r²SCAN + T-matrix and Boltzmann transport predicts that indium-site scandium in ZB InAs (neutral defects at 1e20 cm⁻³) (remark: this method missed its lab check; the host's gap nearly or wholly closes in this functional) has a LTC at room temperature with a 20 nm boundary MFP of 2.84 W/mK, a LTC at room temperature with a 100 nm boundary MFP of 5.62 W/mK and a LTC at room temperature with a 1000 nm boundary MFP of 10.2 W/mK.
CCSD(T)//PBE0-D3(BJ) gives the gas-phase reaction VF3 → VF2 + F (remark: the program warned about an electronic state) a bond-breaking enthalpy at 298 K of 475.7 kJ mol⁻¹.
r²SCAN gives F bound to the Si vacancy in TiSi₂ in Cmcm (lowest-energy Si site, F coordinated by 3 Ti and 3 Si) an energy quantum of the softest of the three localised fluorine vibrations with the host held fixed of 25 meV, a ħω_2 of F in the frozen host (ω1 ≤ ω2 ≤ ω3) of 42 meV and a highest vibrational mode energy ħω of F (host atoms fixed) of 42 meV.
PBEsol on r²SCAN+rVV10 geometries predicts that a shorted capacitor of wurtzite AlN (0001) between Ni-ended NiSi2(001) electrodes (8 cation planes thick, fluorite-type NiSi2 strained to fit the film, abrupt single-domain model) (remark: the same calculation in HSE06 missed its lab check; an electrode reconstructed) has an electron SBH at the interface on the tail side of the polarization vector of 2.44 eV, an electron Schottky barrier height with polarization pointing toward the interface of 1.76 eV, a hole Schottky barrier height with polarization pointing away from the interface of 1.75 eV and an EF − EV at the interface that the polarisation points towards of 2.43 eV.
rev-vdW-DF2 predicts that gaseous Ru(C5H6ClO2)3 (C5H6ClO2 has SMILES CC(=O)C(Cl)=C(C)[O-]) (from the crystal with space group C2/c, 2 formula units per primitive cell, hypothetical packing copied from the Fe analogue) has a magnitude of the molecular dipole of 0.18 D and a Ru-O bond length (avg.) of 1.995 angstrom.
HISS gives oxygen interstitial close to the amorphous HfO₂/amorphous SiO₂ interface (2.2 Å into the amorphous SiO2 from interface 2, bonded to 1 O + 1 Si at charge 0, bonded to 1 Hf + 1 Si at charge -2, Fermi level at the VBM of amorphous HfO2, against O2 molecules) (remark: one site in one model; not checked against measurements) a formation energy (q = 0) of 1.03 eV.
transition-state theory on r²SCAN+rVV10 predicts that tetrakis(dimethylamido)hafnium adsorbed on a full inhibitor layer of aniline (bound by aniline → C6H6N* + ½ H2; 2.0 per nm²) on bare W(110) (1.48 nm² cell, gas at 10 Pa) (remark: not checked against measurements; its electronic state is in doubt; with estimated vibrations) has a log10(equilibrium coverage) of the molecularly adsorbed species at 250 °C, as a fraction of sites and with reactions neglected of -6.3.
LAK on r²SCAN geometries gives a Zn atom (bonded to 4 O; 3.97 Å from the defect) at an O vacancy holding two H (charge 0; as two H on metals; the missing O was bonded to 4 Zn; nearest metals Zn at 1.9 Å, Zn at 2.0 Å, Zn at 2.1 Å, Zn at 2.1 Å and Zn at 3.7 Å) in amorphous oxide with a metal composition of In:Ga:Zn = 1:1:4 (remark: such values missed their lab check; a learned potential made the glass; includes a lasting rearrangement of the glass) a C_Q(⁶⁷Zn) of 25.5 MHz.
HISS gives oxygen interstitial defect in amorphous In-Ga-Zn oxide of metal composition In:Ga:Zn = 3:1:1 (at a site where it rests at charge 0 as a peroxide ion, with O bonded to Zn at 1.97 Å, Ga at 2.04 Å, and O bonded to In at 2.09 Å, In at 2.19 Å, Fermi level at the conduction band minimum, against ½O2) (remark: a learned potential made the glass; not checked against measurements, and a related check on crystals missed; one site in one model) a defect formation energy, q = 0 of 0.37 eV and a defect formation energy, q = -2 of -1.10 eV.
RPBE//r²SCAN+rVV10 predicts that the etch reaction MgO(s) + 2 CF3COOH(g) → Mg(CF3COO)2(g) + H2O(g) of MgO (bulk) in Fm-3m (remark: only r2SCAN+rVV10 has a lab check's verdict) has a net reaction energy per atom removed of 0.25 eV.
transition-state theory on ωB97M-V//r²SCAN+rVV10 predicts that the reaction O-[C4H12NSi]* + HfCpCl3 → O-Hf(C5H5)Cl2* + [C4H12NSi]Cl (HfCpCl3 = trichloro(cyclopentadienyl)hafnium) at a full inhibitor layer of bis(dimethylamino)dimethylsilane (bound by SiMe2(NMe2)2 + H* → SiC4H12N* + C2H7N; 1.7 per nm²) on amorphous HfO2 with 6.7 OH per nm² (1.19 nm² cell, gas at 10 Pa) (remark: not checked against measurements; an unconfirmed saddle; one patch of a glass that a learned potential made; with estimated vibrations) has a log10 of the surface reaction rate constant relative to the adsorbed state, k in s⁻¹, T = 250 °C of -6.1.
r²SCAN on HSE06 geometries gives a silicon vacancy neighboring an interstitial hydrogen atom in Si-I (charge -1, spin 1, about C3v symmetry, nucleus: Si with 4 Si at 2.36 to 2.37 Å, 3.98 Å from the atom with the most spin, mean of 6 alike) (remark: the ground state is unsure) an atomic spin population (Voronoi partitioning) of 0.032 electrons.
a collision-limit estimate on ωB97M(2)//PBE0-D3(BJ) predicts that the gas-phase reaction YMeCl2 → YCl2 + Me (remark: not checked against measurements) has a common logarithm of an upper bound on the high-pressure-limit rate constant in s⁻¹ at 200 °C of -13.3, a common logarithm of an upper bound on the high-pressure-limit rate constant in s⁻¹ at 300 °C of -8.0 and a common logarithm of an upper bound on the high-pressure-limit rate constant in s⁻¹ at 400 °C of -4.2.
transition-state theory with Eckart tunneling on CCSD(T)//ωB97X-D3(BJ) predicts that the gas-phase silylation Zn(C2H5)2 + Si2H6 → Zn(C2H5)(SiH3) + SiH3CH2CH3 (remark: not checked against measurements; its basis overbinds saddles with such heavy atoms, so the barrier is probably too low) has a log10 of the bimolecular rate constant in cm³/(molecule·s) at 100 °C (high-pressure limit) of -34.8, a log10 of the bimolecular rate constant in cm³/(molecule·s) at 200 °C (high-pressure limit) of -30.6, a log10 of the bimolecular rate constant in cm³/(molecule·s) at 300 °C (high-pressure limit) of -27.9 and a log10 of the bimolecular rate constant in cm³/(molecule·s) at 400 °C (high-pressure limit) of -25.9.
Experiment gives LiPt (P-6m2) a = 2.728, c = 4.226 Å (diffraction). RPBE predicts that LiPt in P6̄m2 has a lattice parameter along the a axis of 2.780 angstrom and a c-axis lattice parameter of 4.275 angstrom.
HSE06 gives Ir on B's site in h-BN in P63/mmc (remark: spin-orbit coupling matters here, and is left out; less sure for a partly filled d or f shell; the host's gap may be too narrow) a trap level Et − Ev (-2/-3) of 5.20 eV and a trap depth Ec − Et (-2/-3) of 0.31 eV.
rev-vdW-DF2//r²SCAN+rVV10 gives AlMe2Cl adsorbed on α-cristobalite SiO2(101) with 4.9 OCH3 per nm² (coverage 0.61 per nm², reacted: split into AlCH3Cl (on O) and C2H6 (with CH3 from the surface, unbound), 1 Al-C bond opened) (remark: not checked against measurements; counts from the monomer, though the vapour can be largely dimers; other products may be lower) a reactive adsorption energy relative to the gas-phase molecule (negative = exothermic) of -3.03 eV.
HSE06 gives hydrogen interstitial (H_i) in amorphous In-Ga oxide with In:Ga = 2:1 (180-atom supercell, sample 3, EF at the CBM, referenced to ½H₂) (remark: a learned potential made the glass; not checked against measurements) a ΔEf of the most stable configuration among the sites, q = +1 of -1.43 eV and an E_form at the most stable site (q = -1, hydride only for q = -1) of 1.02 eV.
r²SCAN gives a Si dangling bond (backed by two O and one Si) near the interface of SiO2 on Si0.75Ge0.25(110) strained to Si (1.4 Å into the amorphous SiO2 from interface 1, total charge 0, reaction: Si-H + H2O → Si-OH + H2) (remark: one path at one site in one model; the products have a lower arrangement; not checked against measurements) an E_final − [E(isolated neutral passivated site) + E(H₂O, gas)] of -0.50 eV.
scalar-relativistic r²SCAN gives the isolated neutral Be–Te diatomic system (different orbitals for different spins, lowest state found) a net number of unpaired electrons at 0.125 Å of 2, a net number of unpaired electrons at 0.15 Å of 0.00, a net number of unpaired electrons at 0.2 Å of 0.00, a net number of unpaired electrons at 0.25 Å of 0.00, a net number of unpaired electrons at 0.3 Å of 0.00 and a net number of unpaired electrons at 0.35 Å of 0.00.
r²SCAN on r²SCAN+rVV10 geometries gives a surface Ru atom (bonded to 9 Ru, and to C of the adsorbate; level with the adsorbate-free surface's top heavy atom) beside intact adsorbed 3-hexyne on pristine Ru(0001) (surface coverage 0.99 nm⁻²) a ground-state QTAIM charge of Ru of 0.10 e and a Bader atomic charge q(Ru) in the core-hole final state, hole charge counted of -0.20 e.
a mean-field microkinetic model on optB88-vdW//rev-vdW-DF2 (worse than guessing on published processes) gives two-step (AB) thermal ALD of Rh on single-crystal Rh(111), A = Rh(CH₂CHCH₂)(CO)₂, B = O₂ (doses: 10 Pa for 2 s then 100 Pa for 10 s, with 5 s purges) (remark: this model missed its lab check; the model has no sink for the precursor's carbon, so any that stays limits growth; self-limited growth) a net number of Rh atoms deposited per unit area per cycle at 200 °C of 4.2 atoms/nm².
PBEsol predicts that the band of the bend of OH bonded to two Al (3 modes per cell) at the reacting site after the step O-H* + SiCl4 → O-SiCl3* + HCl on OH-terminated α-Al₂O₃(0001) with 15.3 bridging OH nm⁻² (A_cell = 1.4 nm²) (remark: not checked against measurements; the product may have lower forms; less sure, as it couples to atoms that were held) has a surface-normal component of the infrared intensity per cell of 39 km/mol.
binary-encounter-Bethe (BEB) theory on Hartree-Fock orbitals with an ωB97M-V threshold gives gaseous SiCl2(OtBu) (name: (tert-butoxo)dichlorosilicon) (remark: not checked against measurements) a total cross section for ionization by electron impact at 70 eV of 19.9 Å², a total cross section for ionization by electron impact at 100 eV of 19.5 Å², a total cross section for ionization by electron impact at 200 eV of 15.5 Å², a total cross section for ionization by electron impact at 500 eV of 9.08 Å² and a total cross section for ionization by electron impact at 1000 eV of 5.49 Å².